DFT results

PBEsol predicts that monoclinic Y4ZnPdAu2Al8 (space group Cm) has a density of states within about 0.4 eV of the Fermi energy of 0.371 states/eV per atom and an energy of mixing ΔE_mix (reference states: Y2PdAuAl4 and Y2ZnAuAl4, both in space group Amm2) of -3.319 meV atom⁻¹.
PBEsol gives the point defect Pd(Au) in rhombohedral BaMg2Au (space group R3m) (1-in-8 replacement) a density of states within about 0.4 eV of the Fermi energy of 0.688 states/eV per atom.
r²SCAN+rVV10+SOC predicts that orthorhombic Hf6CN5 (space group Cmmm) has a density of states within about 0.4 eV of the Fermi energy of 0.251 states/eV per atom.
PBEsol gives tetragonal Sr2Pt4Ga3Sn (space group P-4m2) a density of states within about 0.4 eV of the Fermi energy of 0.497 states/eV per atom.
r2SCAN predicts that the point defect H(i)[0] in monoclinic Hf3Cu4Si4 (space group C2/m) (supercell size: 33 atoms) has a density of states within about 0.4 eV of the Fermi energy of 0.360 states/eV per atom.
optB88-vdW predicts that triclinic Co2PtCu4 (space group P1) has a density of states within about 0.4 eV of the Fermi energy of 0.827 states/eV per atom, a spin polarization around the Fermi energy of -60.16 % and a maximum atom-resolved spin moment of 1.557 μB.
r2SCAN predicts that the point defect V(Se)[0] (site 4 of 4) in monoclinic TiZr2TaSe8 (space group C2/m) (supercell size: 24 atoms) has a density of states within about 0.4 eV of the Fermi energy of 0.525 states/eV per atom.
HSE06 predicts that tetragonal CaMnFeSi2 (space group I-4m2) (remark: doubtful: the cell isn't fully relaxed) has a density of states within about 0.4 eV of the Fermi energy of 0.371 states/eV per atom, a spin polarization around the Fermi energy of -11.35 %, a modulus of rigidity (Hill average) of 52.96 GPa, a Young's modulus E in the Hill approximation of 127.8 GPa, an elastic constant C11 of 132.2 GPa and an elastic constant C12 of 34.37 GPa.
vdW-DF2 predicts that rhombohedral Ba3Cr2O8 (barium chromate(V)) (space group R-3m) has a density of states within about 0.4 eV of the Fermi energy of 0.402 states/eV per atom, a spin polarization around the Fermi energy of 98.87 % and a maximum atom-resolved spin moment of 0.859 μB.
SCAN+rVV10 predicts that the point defect V(Co)[0] in tetragonal Fe5Co (space group P4/mmm) (supercell size: 24 atoms) has a density of states within about 0.4 eV of the Fermi energy of 0.708 states/eV per atom, a spin polarization around the Fermi energy of -38.69 %, a total spin magnetic moment of the cell of 57.47 μB and a maximum atom-resolved spin moment of 2.796 μB.
When Mn3SnC (Pm-3m) is measured, the ordered moment is 2.3 μB (cubic antiperovskite, for Mn, 6 K, neutron powder diffraction). PBEsol predicts that cubic Mn3SnC (space group Pm-3m) has a density of states within about 0.4 eV of the Fermi energy of 0.814 states/eV per atom, a spin polarization around the Fermi energy of -30.01 % and a maximum atom-resolved spin moment of 0.959 μB.
r2SCAN gives the point defect Ni(Ru) in tetragonal YRu2GeP (space group I4mm) (1-in-10 replacement) a density of states within about 0.4 eV of the Fermi energy of 0.384 states/eV per atom.
HSE06 predicts that the point defect V(Hf)[0] (site 2 of 3) in tetragonal Hf5Zn (space group P4/mmm) (supercell size: 24 atoms) has a density of states within about 0.4 eV of the Fermi energy of 0.789 states/eV per atom.
r²SCAN+SOC predicts that the point defect In(Y) (next to 2 B and 4 Se) in tetragonal Y5BSe4 (space group I4/m) (1-in-15 replacement) has a density of states within about 0.4 eV of the Fermi energy of 0.376 states/eV per atom.
PBEsol gives the point defect Vac(V)[0] (site 1 of 3) in tetragonal HfTa2V3C6 (space group P4mm) (supercell size: 48 atoms) a density of states within about 0.4 eV of the Fermi energy of 0.384 states/eV per atom.
r2SCAN predicts that the point defect Pt(Ag) (site 1 of 2) in tetragonal Pd12Ag3Ga (space group P4/mmm) (1-in-6 replacement) has a density of states within about 0.4 eV of the Fermi energy of 1.028 states/eV per atom.
LDA gives rhombohedral Sc2GeS (space group R-3m) a density of states within about 0.4 eV of the Fermi energy of 0.321 states/eV per atom.
r²SCAN+SOC gives the point defect V(Zn)[0] (site 3 of 3) in tetragonal Ba2Zn4Ga3Si (space group P-4m2) (supercell size: 30 atoms) a density of states within about 0.4 eV of the Fermi energy of 0.441 states/eV per atom.
HSE06 gives a neutral Pd-on-Au antisite (next to 4 Al, 8 Au and 1 Pd) in PdAu3Al (space group C2/m) (30-atom cell) a density of states within about 0.4 eV of the Fermi energy of 0.253 states/eV per atom.
r2SCAN gives the point defect V(Ag)[0] (site 2 of 2) in orthorhombic CaAg2TeSe4 (space group Imma) (supercell size: 32 atoms) a density of states within about 0.4 eV of the Fermi energy of 0.479 states/eV per atom.
HSE03 gives the point defect Sn(Ge) in A15 Cr3Ge (1-in-8 replacement) a density of states within about 0.4 eV of the Fermi energy of 0.599 states/eV per atom.
r²SCAN+SOC predicts that the point defect V(Al)[0] in tetragonal Mo5CuAl2 (space group P-4m2) (supercell size: 32 atoms) has a density of states within about 0.4 eV of the Fermi energy of 0.616 states/eV per atom.
mBEEF predicts that the point defect Ni(Sc)[0] (6-fold site) in monoclinic Sc3Ni4P4 (space group C2/m) (supercell size: 33 atoms) has a density of states within about 0.4 eV of the Fermi energy of 0.397 states/eV per atom.
r²SCAN+SOC gives the point defect Pb(Sn) in orthorhombic SrIr2GaSn (space group Cmme) (1-in-6 replacement) a density of states within about 0.4 eV of the Fermi energy of 0.437 states/eV per atom.
r²SCAN+SOC gives tetragonal Ag9ZnAl2 (space group P4/mmm) a density of states within about 0.4 eV of the Fermi energy of 0.280 states/eV per atom.
PBEsol gives the point defect Mn(Hf) in trigonal HfTi3C2 (space group P-3m1) (16.7% Mn doping) a density of states within about 0.4 eV of the Fermi energy of 0.840 states/eV per atom, a spin polarization around the Fermi energy of -0.69 %, a total spin magnetic moment of the cell of 2.402 μB and a maximum atom-resolved spin moment of 1.610 μB.
PBEsol gives the point defect V(Se)[0] in tetragonal ThSiSe (space group I4/mmm) (supercell size: 30 atoms) a density of states within about 0.4 eV of the Fermi energy of 0.304 states/eV per atom.
HSE06 predicts that Mg4LaIr2 (space group P42/mnm) has a density of states within about 0.4 eV of the Fermi energy of 0.303 states/eV per atom.
MS-PBEl gives the point defect Pt(Mg)[0] in orthorhombic MgSc3Pt2 (space group Pmc21) (supercell size: 24 atoms) a density of states within about 0.4 eV of the Fermi energy of 0.756 states/eV per atom.
PBEsol gives cubic Mg3ZnN (space group Pm-3m) a density of states within about 0.4 eV of the Fermi energy of 0.308 states/eV per atom, a modulus of rigidity (Hill average) of 52.11 GPa, a Young's modulus E in the Hill approximation of 126.9 GPa, an elastic constant C11 of 132.8 GPa, an elastic constant C12 of 45.74 GPa and an elastic constant C44 of 58.75 GPa.
r²SCAN+SOC gives the point defect Al(Zn) in rhombohedral La2Rh3Zn (space group R-3m) (1-in-4 replacement) a density of states within about 0.4 eV of the Fermi energy of 0.433 states/eV per atom.
optB86b-vdW predicts that tetragonal tin monoxide has a density of states within about 0.4 eV of the Fermi energy of 0.048 states/eV per atom.